Simulation summary

[r2SCAN+U] Y7Cu16CoO32 (space group P1, #1) (remark: the magnetic order is undecided): maximum magnetic moment on an individual atom = 2.66 μ_B, magnetisation μ0M = 0.08 T, min(E_non-FM) − EFM = -9 meV per magnetic atom
[DFT-HSE06] LaCu7O12 (space group Im-3): maximum magnetic moment on an individual atom = 1.04 μ_B, magnetisation μ0M = 0.00 T, min(E_non-FM) − EFM = -203 meV per magnetic atom
[DFT-PBEsol] CaLaCo4As4 (space group P4/mmm) (remark: the magnetic order is undecided): maximum magnetic moment on an individual atom = 0.63 μ_B, magnetisation μ0M = 0.19 T, spin polarization ratio at the Fermi energy (absolute value) = 14 %, min(E_non-FM) − EFM = 3 meV per magnetic atom
[DFT-r2SCAN] La3GdO6 (space group Ia-3, #206) (remark: the magnetic order is undecided): maximum magnetic moment on an individual atom = 6.87 μ_B, magnetisation μ0M = 0.46 T, min(E_non-FM) − EFM = 0.0 meV per magnetic atom
[DFT-r2SCAN] Sr2Cu(PO4)2 (space group C2/m, #12): maximum magnetic moment on an individual atom = 0.68 μ_B, magnetisation μ0M = 0.00 T, min(E_non-FM) − EFM = -16 meV per magnetic atom
[DFT-r2SCAN] Mn3FeAl4 (space group P4/mmm, #123): maximum magnetic moment on an individual atom = 3.15 μ_B, magnetisation μ0M = 0.06 T, spin polarization ratio at the Fermi energy (absolute value) = 18 %, min(E_non-FM) − EFM = -38 meV per magnetic atom
[r2SCAN+U] CuMnO2 (space group C2/m, #12): maximum magnetic moment on an individual atom = 3.39 μ_B, magnetisation μ0M = 0.00 T, min(E_non-FM) − EFM = -26 meV per magnetic atom [lab value: ordered moment = 3.03 μB (for Mn, 4 K, neutron powder diffraction)]
[r2SCAN+U] Ca2TiWO6 (space group P21/c): maximum magnetic moment on an individual atom = 0.85 μ_B, magnetisation μ0M = 0.00 T, min(E_non-FM) − EFM = -14 meV per magnetic atom
[DFT-r2SCAN] Mg2Co5B4 (space group Fmmm, #69) (remark: the magnetic order is undecided): maximum magnetic moment on an individual atom = 0.56 μ_B, magnetisation μ0M = 0.09 T, spin polarization ratio at the Fermi energy (absolute value) = 56 %, min(E_non-FM) − EFM = 0.0 meV per magnetic atom
[DFT-r2SCAN] Cu4MnTe4 (space group P-3m1, #164) (remark: the magnetic order is undecided): maximum magnetic moment on an individual atom = 4.37 μ_B, magnetisation μ0M = 0.00 T, spin polarization ratio at the Fermi energy (absolute value) = 0.00 %, min(E_non-FM) − EFM = -2 meV per magnetic atom
[r2SCAN+U] VW7(P2O7)8 (space group P-1) (remark: the magnetic order is undecided): maximum magnetic moment on an individual atom = 1.55 μ_B, magnetisation μ0M = 0.08 T, min(E_non-FM) − EFM = -1 meV per magnetic atom
[DFT-r2SCAN] Ni3Pt4Al (space group I4/mmm): maximum magnetic moment on an individual atom = 0.95 μ_B, magnetisation μ0M = 0.36 T, spin polarization ratio at the Fermi energy (absolute value) = 58 %, min(E_non-FM) − EFM = 7 meV per magnetic atom
[DFT-r2SCAN] Co2SiO4 (space group Pnma, #62): maximum magnetic moment on an individual atom = 2.57 μ_B, magnetisation μ0M = 0.24 T, min(E_non-FM) − EFM = -10 meV per magnetic atom [lab value: ordered moment = 3.87 μB (single crystal, for Co, 2.5 K, Co1 (4a) site, neutron diffraction)]
[DFT-HSE06] LaGdO2 (space group R-3m) (remark: the magnetic order is undecided): maximum magnetic moment on an individual atom = 6.90 μ_B, magnetisation μ0M = 0.00 T, min(E_non-FM) − EFM = -6 meV per magnetic atom
[r2SCAN+U] Bi2Mn13Ga4Si2O28 (space group C2/m, #12) (remark: the magnetic order is undecided): maximum magnetic moment on an individual atom = 4.30 μ_B, magnetisation μ0M = 0.10 T, min(E_non-FM) − EFM = -47 meV per magnetic atom
[DFT-r2SCAN] Ba4Mg (space group C2/m): maximum magnetic moment on an individual atom = 0.16 μ_B, magnetisation μ0M = 0.00 T, spin polarization ratio at the Fermi energy (absolute value) = 36 %